Q: What does DFT (r2SCAN) give for Ga3 O6 Zr1 in Pnnm?
A: The formation energy from the elements is -2.35 eV/atom.

Q: What does r2SCAN+rVV10 give for Hf3MoAs6 in P21/m (no spin)?
A: The formation energy from the elements is -0.71 eV/atom.

Task: estimate the r2SCAN+rVV10 result for As2 Li2 Mg1 in C2/m.
Answer: formation energy from the elements -0.66 eV/atom

Task: estimate the r2SCANh result for Li3 S4 Sb1 in Pmn2_1.
Answer: formation energy from the elements -1.02 eV/atom

Q: What does DFT (r2SCAN) give for La2In3N5 in Pmn21?
A: The formation energy from the elements is -0.66 eV/atom.

Task: estimate the DFT (r2SCAN) result for In1 Nb2 Sn1 in P-6m2.
Answer: formation energy from the elements 0.01 eV/atom

Task: estimate the DFT (r2SCAN) result for Nb2N3 in Pnma.
Answer: formation energy from the elements -1.13 eV/atom

As measured, GaSe (P-6m2) has a formation enthalpy of -159 kJ/mol (298 K).
Task: estimate the r2SCAN+rVV10 result for 2H beta-GaSe.
Answer: formation energy from the elements -0.68 eV/atom